Calculated properties

We ran r2SCAN on tetragonal AlGa₂PdY [I-4m2, #119] and found that its DOS at the Fermi level is 0.41 per eV per atom. We ran r2SCAN+rVV10 on orthorhombic SnBa₂GeTe₅ [Cmc2₁, #36] and found that its Te 5p PDOS at E_F (states/eV/Te atom) is 0.20. We ran r2SCAN on hexagonal RaAlBO₃F₂ [P-62c, #190] and found that its r2SCAN band gap before spin-orbit correction is 6.66 eV. We ran r2SCAN on orthorhombic Ga₄NiHo [Cmcm, #63] and found that its energy width ΔE of the hyperbolic window is 0.00 eV and its average interband dielectric loss factor ε″ over the 800–2500 nm band is 43. We ran r2SCAN on hexagonal Zn₃Ir₂Sr [P6/mmm, #191] and found that its small-sphere absorption in water over the 400–700 nm range is 24 μm²/μm³ and its small-sphere absorption in water over the 700–1350 nm range is 3.4 μm²/μm³. We ran r2SCAN+rVV10 on rhombohedral VHSe₂ [R3m, #160] and found that its distance to the convex hull is 30 meV per atom, its energy of cohesion is 3.78 eV per atom and its ρ is 5.77 g/cc. We ran r2SCAN on tetragonal CuZr₂As₃ [P-4m2, #115] and found that its reflectivity (450 nm) is 38 %, its reflectivity (550 nm) is 48 %, its reflectivity (633 nm) is 51 % and its reflectivity (650 nm) is 52 %. When monoclinic W₂YGdSi₂C [Cm, #8] is calculated with r2SCAN, the density of states at the Fermi level with spin-orbit coupling is 0.24 per eV per atom. When orthorhombic ZrCaS₃ [Pnma, #62] is calculated with HSE06, the theoretical electronic band gap is 2.1 eV. When triclinic C₁₁H₁₁ClN₂Sn [P-1, #2] is calculated with r2SCAN+rVV10, the theoretical minimum direct band gap is 2.20 eV and the theoretical band gap with SOC is 2.18 eV. When HfRhPt6 [P4/mmm] is calculated with r2SCAN, the reflectivity (450 nm) is 63 %, the reflectivity (550 nm) is 63 %, the reflectivity (633 nm) is 59 % and the reflectivity (650 nm) is 58 %. When Ba3Mg2Zn4 [C2/m] is calculated with r2SCAN, the plasma frequency is 2.99 eV, the r.m.s. Fermi speed is 4.14 ×10⁵ m/s, the ρλ is 24.9 ×10⁻¹⁶ Ω m², the smallest principal plasma frequency is 1.67 eV, the maximum plasma energy ħω_p is 3.74 eV and the product of bulk resistivity and mean free path (ρ_0λ) along the optimal axis is 17.5 ×10⁻¹⁶ Ω m². When Y2Rh3Ge [P63/mmc] is calculated with r2SCAN, the ε_1 at 633 nm is 6.8 and the imaginary permittivity ε″ at 633 nm is 26. We ran r2SCAN on cubic GaIrNiTi [F-43m, #216] and found that its distance to the convex hull is 15 meV per atom, its energy of cohesion is 5.52 eV per atom, its ρ is 11.28 g/cc and its spin-orbit-corrected formation energy per atom is -0.691 eV per atom. We ran r2SCAN on orthorhombic Sc₅Si₆ [Cmmm, #65] and found that its average Bader volume of Sc is 11.7 Å³ and its average Bader volume of Si is 22.8 Å³. We ran r2SCAN+U on trigonal NpNiYO₆ [P-31c, #163] and found that its magnetization M is 0.0 μB per atom. We ran r2SCAN on monoclinic CaSrBa₂O₄ [P2/m, #10] and found that its bulk modulus is 86 GPa. When Zr6IrP2 [P-62m] is calculated with r2SCAN, the nearest-neighbour Zr–Ir distance is 2.65 Å and the nearest-neighbour Zr–P distance is 2.79 Å. When Ba3MgRe2N6 [P-3m1] is calculated with r2SCAN, the electron eff. mass (ab plane) is 0.91 m₀ and the electron m* (∥ c) is 0.88 m₀. We ran r2SCAN+rVV10 on SrSnTe3 [Pnma] and found that its ΔH_f is -0.9 eV per atom. We ran r2SCAN on TiFe14Ge [Cmmm] and found that its magnetization is 2.08 T and its P(E_F) is -38 %. When monoclinic PuRb₂I₂Cl₄ [C2/m, #12] is calculated with r2SCAN+rVV10, the magnetization M is 0.0 μB per atom. We ran HSE06 on monoclinic AcSeS [P2₁/c, #14] and found that its theoretical minimum direct band gap is 1.95 eV, its theoretical band gap with SOC is 0.74 eV and its theoretical direct band gap with SOC is 1.95 eV. We ran r2SCAN on monoclinic AlNi₂Si [P2₁, #4] and found that its ρλ along the worst axis is 16.6 ×10⁻¹⁶ Ω m². When M'-TaEuO₄ is calculated with r2SCAN, the K/μ is 2.09, the longitudinal speed of sound is 5.37 km s⁻¹, the shear sound velocity is 2.90 km s⁻¹, the average speed of sound is 3.24 km s⁻¹, the Debye temp. is 413 K and the lower limit of lattice thermal conductivity is 1.1 W m⁻¹ K⁻¹. We ran r2SCAN on orthorhombic Au₃Ca₂ [Cmcm, #63] and found that its reflectivity (450 nm) is 40 %, its reflectivity (550 nm) is 51 %, its reflectivity (633 nm) is 51 % and its reflectivity (650 nm) is 52 %. When monoclinic Sn₂P₂S₆ [P2₁/c, #14] is calculated with r2SCAN, the valence-band separation E_v1 − E_v2 is 0.00 eV. When triclinic C₁₅H₁₀O₂ [P-1, #2] is calculated with r2SCAN+rVV10, the mean atomic volume is 10 Å^3/atom. In the lab, C15H10O2 (P-1) shows a volume of 9.78 Å³/atom (296 K, diffraction). When WRh5 [Cmmm] is calculated with r2SCAN, the C11 is 449 GPa, the C12 is 220 GPa, the C13 is 210 GPa, the C22 is 447 GPa, the C23 is 202 GPa and the C33 is 452 GPa. When monoclinic In₃ZnSr₆ [P2₁/m, #11] is calculated with r2SCAN, the average Bader charge of Sr is 1.18 e, the average Bader charge of Zn is -1.90 e and the average Bader charge of In is -1.72 e. When LaPtAl2Ge [I4mm] is calculated with r2SCAN, the average Bader volume of La is 21.9 Å³, the average Bader volume of Pt is 34.5 Å³, the average Bader volume of Al is 8.8 Å³ and the average Bader volume of Ge is 26.1 Å³. When LaPd5Sn [P4/mmm] is calculated with r2SCAN, the reflectivity (450 nm) is 54 %, the reflectivity (550 nm) is 52 %, the reflectivity (633 nm) is 55 % and the reflectivity (650 nm) is 55 %.